Computed values

[r²SCAN] BiReO4(110) surface in Cmcm: work function φ = 3.68 eV
[r²SCAN] Li5Ag4GeSb2 in P3m1, (0001) surface: surface formation energy = 0.49 J m⁻²
[r2SCAN+rVV10] ordered Sn0.5Si0.5As in P3m1: bulk modulus B_0 = 30 GPa
[r²SCAN] Y2HfN3 in Immm: shear elastic modulus = 152 GPa, Young's modulus E = 364 GPa
[r2SCAN+rVV10] KSi3As3 in Pmn21: bulk modulus B_0 = 31 GPa
[r²SCAN] Li3MgNiO2F3 in P4/nmm: decomposition energy (negative if stable) = 30 meV atom⁻¹, crystal binding energy relative to isolated atoms = 4.65 eV per atom
[r2SCAN+U] Bi3Ni2TaO9 in P21/c: crystal density = 9.51 g cm⁻³
[r²SCAN] Gd2Sn2O7 in Fd-3m: calculated electronic band gap = 3.61 eV; vs experiment: band gap 4.9 eV (experimental value quoted from Pei et al.)
[r²SCAN] ScZrTa2N4 in P-3m1: magnetic moment per atom = 0.00 μ_B/atom
[GGA-PBEsol] HfCuSi2(113) surface in P4/nmm: surface formation energy = 1.87 J m⁻²
[r²SCAN] CaRh2O4 in Pnma: crystal density = 6.79 g cm⁻³, decomposition energy (negative if stable) = -45 meV atom⁻¹, crystal binding energy relative to isolated atoms = 5.14 eV per atom
[r²SCAN] Sc6Os6Ge4BAs in P-62m: crystal density = 10.62 g cm⁻³, crystal binding energy relative to isolated atoms = 6.14 eV per atom, electronic density of states at the Fermi level N(E_F) = 0.248 per eV per atom